| Compound | Symmetry | System | observed | Theory | Remark | Result |
|---|---|---|---|---|---|---|
| NaYbP2S6 | P-1 | - | - | vdW-DF2 | - | lattice parameter along the a axis 7.109 angstrom; lattice constant b 7.289 angstrom; unit-cell edge length c 9.481 angstrom; lattice angle α 86.89 deg; ∠(a, c) 86.66 deg; unit cell angle ∠(a, b) 88.01 deg |
| spinel zinc thiochromite | - | - | bulk modulus = 96 GPa (300 K, synchrotron powder XRD in a diamond anvil cell with helium) | r2SCAN+rVV10 | - | bulk elastic modulus 100 GPa |
| layered lithium cobalt oxide | - | - | - | GGA-PBE | - | elastic stiffness constant C33 217 GPa; elastic stiffness constant C44 51.8 GPa; elastic stiffness constant C66 122 GPa |
| alpha-lithium metaborate | - | - | - | r²SCAN | - | crystal cohesive energy 5.88 eV/atom |
| LiBaF3 (lithium barium fluoride) | Pm-3m, No. 221 | - | refractive index = 1.64 (at 193 nm) | LDA | of the electrons alone, at long wavelengths | refr. index 1.65; birefringence Δn 0.000 |
| matlockite-type bismuth oxybromide | - | - | - | r2SCAN+rVV10 | the highest polar mode's | Γ-point TO mode frequency 472 cm-1 |
| β-lead fluoride | - | - | bulk modulus = 63 GPa (cubic, 296 K, adiabatic) | vdW-DF2 | - | bulk elastic modulus 65 GPa |
| wurtzite-derived beryllium silicon nitride | - | - | - | HSEsol | - | computed VBM–CBM gap 6.37 eV |
| cadmium chromium sulfide thiospinel | - | - | static permittivity = 9.66 (spinel, 79 K) | RPBE | - | low-frequency dielectric constant 13.2 |
| red bronze KMo3O9 | C2/m | - | - | RPBE | - | lattice parameter along the a axis 23.205 angstrom; lattice constant b 7.677 angstrom; unit-cell edge length c 6.378 angstrom; ∠(a, c) 87.30 deg |
| half-Heusler BiPtLu | - | - | a = 6.58 Å (half-Heusler (MgAgAs type), single crystal, X-ray diffraction) | rev-vdW-DF2 | - | lattice parameter along the a axis 6.635 angstrom |
| LiGaO2 | Pna21 | - | static permittivity = 8.5 (for longitudinal-wave transducer element) | r2SCAN+rVV10 | - | low-frequency dielectric constant 6.5 |
| orthorhombic lanthanum gallate | Pnma, No. 62 | - | a = 3.875 Å (perovskite, on the paper's own axes) | MS2 | - | lattice parameter along the a axis 5.500 angstrom; lattice constant b 7.785 angstrom; unit-cell edge length c 5.508 angstrom |
| hexagonal yttrium manganite | P6_3cm, No. 185 | - | YMnO3 (hexagonal, P63cm): saturation moment per atom = 0.04 μB (in a saturating field, average per Mn over oxygen-deficient strained film on Al2O3 with coexisting ferromagnetic and antiferromagnetic regions, SQUID magnetometry) | PBE+U | - | magnetization M 0.80 μ_B/atom |
| trippkeite (copper(II) metaarsenite) | - | - | saturation moment per atom = 0.15 μB (tetragonal trippkeite (schafarzikite type), 1.85 K, SQUID magnetization) | r2SCANh | - | magnetization M 0.14 μ_B/atom |
| cubic MnKCs2F6 | - | - | - | PBE+U | - | atomic volume 19.6 Å³ per atom |
| Heusler InMnNi2 | - | - | saturation moment per atom = 1.1 μB | HSEsol | - | magnetization M 1.50 μ_B/atom |
| 7M-calcium pyrotantalate | - | - | - | HSE | - | formation enthalpy -3.14 eV/atom |
| monoclinic magnesium tungstate | - | - | static permittivity = 18 (298 K, eps11 component, 5-500 kHz) | BLYP | - | low-frequency dielectric constant 15.3 |
| scheelite-type CaMoO4 | I41/a | - | formation enthalpy = -1541.4 kJ/mol (single crystal, 298 K) | HSE | - | formation enthalpy -2.55 eV/atom |
| ferroelectric LiTaO3 | R3c | on the r2SCAN structure | smallest direct gap = 4.9 eV (298 K) | QSGW | - | computed direct gap Eg^dir 7.13 eV |
| tetragonal BaO2 | I4/mmm | - | - | HSE | - | computed direct gap Eg^dir 3.72 eV |
| BaPdI4O12 | P1, No. 1 | - | - | SCAN | - | formation enthalpy -0.80 eV/atom |
| MgIn2S4 (magnesium indium sulfide) | Imma, No. 74 | - | - | PBE0 | - | computed direct gap Eg^dir 2.68 eV |